{"formula": "In2Au", "sg": "Pnma", "case": "biaxial ε∥ = +1.6%, (100) plane", "experiment": "unstrained In2Au (Fm-3m): volume 22.91 Å³/atom (diffraction)", "xc": "DFT (PBEsol)", "cell volume per atom [A^3/atom]": 22.1}
{"formula": "HgCu2GeTe4", "sg": "C2", "xc": "DFT (PBEsol)", "cell volume per atom [A^3/atom]": 28.1}
{"formula": "LaB4C4", "sg": "P-6m2", "xc": "WC", "electronic DOS in a window of about ±0.2 eV centered on the Fermi energy [states/eV per atom]": 0.407}
{"formula": "Sn6SSeTe4", "sg": "Cm", "xc": "PET-MAD-S 1.6 (machine-learned potential)", "polycrystalline shear modulus in the Voigt-Reuss-Hill approximation [GPa]": 16.46, "Young's modulus (Voigt–Reuss–Hill average) [GPa]": 41.59, "Poisson's ratio (Voigt–Reuss–Hill average)": 0.264, "longitudinal wave velocity of the polycrystalline aggregate [km s⁻¹]": 2.935, "S-wave velocity of the polycrystalline material [km s⁻¹]": 1.663, "θD from the mean sound velocity [K]": 175.2}
{"formula": "SnPb3Te4", "sg": "C2/m", "case": "biaxial ε∥ = +0.5%, (001) plane", "xc": "r2SCAN meta-GGA", "d_max from Te to its first coordination shell [Å]": 3.283, "perpendicular strain ε⊥ along the (001) normal [%]": -0.316}
{"formula": "YInPo2", "sg": "R-3m", "xc": "PET-MAD-S 1.6 (machine-learned potential)", "bulk elastic modulus [GPa]": 32}
{"formula": "Cd3Ti2", "sg": "Fdd2", "xc": "PET-OMat-S (machine-learned potential)", "formation energy per atom [eV atom⁻¹]": 0.15}
{"formula": "CoWZrSi2", "sg": "I-4m2", "xc": "MACE-MPA-0 (machine-learned potential)", "polycrystalline shear modulus in the Voigt-Reuss-Hill approximation [GPa]": 34.07, "Young's modulus (Voigt–Reuss–Hill average) [GPa]": 95.61, "single-crystal elastic constant C11 [GPa]": 173.6, "single-crystal elastic constant C12 [GPa]": 163.4, "single-crystal elastic constant C13 [GPa]": 140.2, "single-crystal elastic constant C33 [GPa]": 261.4}
{"formula": "Pd2SrSi2", "sg": "P4/nmm", "xc": "r2SCAN meta-GGA", "formation energy per atom [eV atom⁻¹]": -0.74}
{"formula": "Ba3CaW2O6F8", "sg": "P1", "xc": "r2SCAN meta-GGA", "formation energy per atom [eV atom⁻¹]": -3.43}
{"formula": "CoPt6Si7", "sg": "P4/mmm", "xc": "r2SCAN meta-GGA", "theoretical electronic band gap [eV]": 0.00}
{"formula": "C10H10Br2N2", "sg": "P-1", "case": "under 2 GPa pressure", "xc": "rVV10", "CBM effective mass [m_e]": 1.99}
{"formula": "Ga4RhLaSi2", "sg": "P4/mmm", "xc": "DFT (PBEsol)", "formation energy per atom [eV atom⁻¹]": -0.54}
{"formula": "HfLi2F6", "sg": "P-31m", "case": "under 9 GPa pressure", "xc": "r2SCAN meta-GGA", "lowest zone-center optical phonon frequency (negative if imaginary) [cm-1]": 140.0, "mean electronic dielectric constant ε∞": 2.311, "polarization-averaged long-wavelength refractive index": 1.520, "double refraction (ne − no)": 0.002}
{"formula": "C28H32CdO9", "sg": "C2", "xc": "r2SCAN+D3(BJ)", "theoretical direct band gap [eV]": 3.072}
{"formula": "KCuGaF6", "sg": "C2", "xc": "SCAN0", "R at 589 nm [%]": 1.951, "589 nm refractive index": 1.325, "optical constant k at λ = 589 nm": 0.000, "193 nm refractive index": 1.380, "optical constant k at λ = 193 nm": 0.001}
{"formula": "C3Se8", "sg": "P-1", "xc": "HSE06+D3", "theoretical direct band gap [eV]": 2.156}
{"formula": "CdSiAs2", "sg": "Amm2", "xc": "PET-OMat-S (machine-learned potential)", "polycrystalline shear modulus in the Voigt-Reuss-Hill approximation [GPa]": 14.95, "Young's modulus (Voigt–Reuss–Hill average) [GPa]": 40.77, "maximum phonon frequency at Γ (simulation cell) [cm-1]": 382.0, "ΔE vs. I-42d order [meV/atom]": 118.4, "Poisson's ratio (Voigt–Reuss–Hill average)": 0.363, "longitudinal wave velocity of the polycrystalline aggregate [km s⁻¹]": 3.853}
{"formula": "Cu4Pb4TeSSe4", "sg": "P-1", "case": "biaxial ε∥ = +1.2%, (100) plane", "xc": "r2SCAN meta-GGA", "E_strain [meV/atom]": 0.797, "half-trace of the in-plane stress tensor (compression negative) [GPa]": 0.487}
{"formula": "Mg2YbWO6", "sg": "R3", "xc": "HSE06 hybrid DFT", "remark": "4f levels left out", "theoretical direct band gap [eV]": 4.938}
{"formula": "Sn3MgO4", "sg": "I4mm", "xc": "r2SCAN+D3(BJ)", "CBM effective mass [m_e]": 0.46}
{"formula": "BaSrMg5Cd5", "sg": "Pmmm", "xc": "DFT (PBEsol)", "formation energy per atom [eV atom⁻¹]": -0.22}
{"formula": "AgPd2Cd", "sg": "Fm-3m", "xc": "r2SCAN meta-GGA", "formation energy per atom [eV atom⁻¹]": -0.30}
{"formula": "Rb2GeSe2O8", "sg": "R-3m", "xc": "r2SCAN meta-GGA", "formation energy per atom [eV atom⁻¹]": -1.18}